When trigonal ordered Cd$_{0.5}$Hg$_{0.5}$Se$_{0.5}$Te$_{0.5}$ (P3m1, no. 156) (biaxial ε$_∥$ = -2%, (0001) plane) is calculated with TPSS, the calculated VBM–CBM gap is 0.0 eV.

We ran GW (G₀W₀@PBEsol) on cubic BaZrO3 (Pm-3m) (+1% biaxial strain in the (111) plane) and found that its calculated VBM–CBM gap is 4.5 eV. When unstrained BaZrO3 (cubic perovskite, Pm-3m) is measured, the band gap is 5.3 eV.

When vacancy-ordered double perovskite Cs2SnCl6 (Fm-3m) (+2.4% uniaxial strain along [001]) is calculated with HSE06@PBE, the calculated VBM–CBM gap is 3.9 eV. As measured, unstrained Cs2SnCl6 (cubic vacancy-ordered perovskite, Fm-3m) has an optical gap of 4.4 eV (powder, optical absorption).

We ran GFN1-xTB (tight binding) on trigonal SbB$_5$N$_6$ (P3m1, no. 156) (lattice fixed to that of AlB$_5$N$_6$) and found that its calculated VBM–CBM gap is 0.0 eV.

We ran GW (G₀W₀@LDA) on tetragonal RbNaHI (P4mm, no. 99) (under uniaxial strain of +1% in the [001] direction) and found that its calculated VBM–CBM gap is 5.3 eV.

We ran GW (G₀W₀@PBE) on cubic strontium titanate (Pm-3m, no. 221) and found that its calculated VBM–CBM gap is 3.4 eV. When it is measured, the band gap is 3.2 eV (298 K).

We ran HSE06@PBE on SnZn2S3 (P3m1) and found that its calculated VBM–CBM gap is 1.1 eV.

When beta-silicon nitride (+1% biaxial strain in (10-10), no Poisson relaxation) is calculated with PBE+D3, the calculated VBM–CBM gap is 4.1 eV. In experiments on unstrained Si3N4 (amorphous), the band gap is 5.0 eV (approximate value).

When tetragonal Ce$_3$HfO$_8$ (P4/mmm, no. 123) is calculated with DFT-HSE06, the calculated VBM–CBM gap is 3.5 eV.

We ran HSEsol on hexagonal Sc$_2$GaN$_3$ (P-6m2, no. 187) and found that its calculated VBM–CBM gap is 1.9 eV.

When monoclinic ordered In$_{0.5}$Ga$_{0.25}$Al$_{0.25}$N (Pc, no. 7) (biaxial ε$_∥$ = -0.8%, (001) plane) is calculated with HSE06@PBE, the calculated VBM–CBM gap is 2.1 eV.

We ran AM05 on tetragonal TeSe$_2$ (P4$_3$2$_1$2, no. 96) and found that its calculated VBM–CBM gap is 0.5 eV.

When orthorhombic PbSrHfSnO$_6$ (Pmmm, no. 47) (pressure: 6 GPa) is calculated with DFT-PBEsol, the calculated VBM–CBM gap is 3.4 eV.

When monoclinic PbSnSTe (C2/m, no. 12) (under uniaxial strain of +0.5% in the [010] direction) is calculated with DFT (LDA), the calculated VBM–CBM gap is 0.0 eV.

We ran HSE06@PBE on monoclinic ordered Cd$_{0.75}$Hg$_{0.25}$Te (Pm, no. 6) (+3% strain along [010], no Poisson relaxation) and found that its calculated VBM–CBM gap is 0.7 eV. As measured, Cd0.75Hg0.25Te (alloy, F-43m) has an optical gap of 1.03 eV (film, electrodeposited, annealed at 300 C, optical absorption).

We ran DFT-PBEsol on hexagonal VMnFe$_4$ (P6$_3$mc, no. 186) (remark: doubtful) and found that its calculated VBM–CBM gap is 0.0 eV.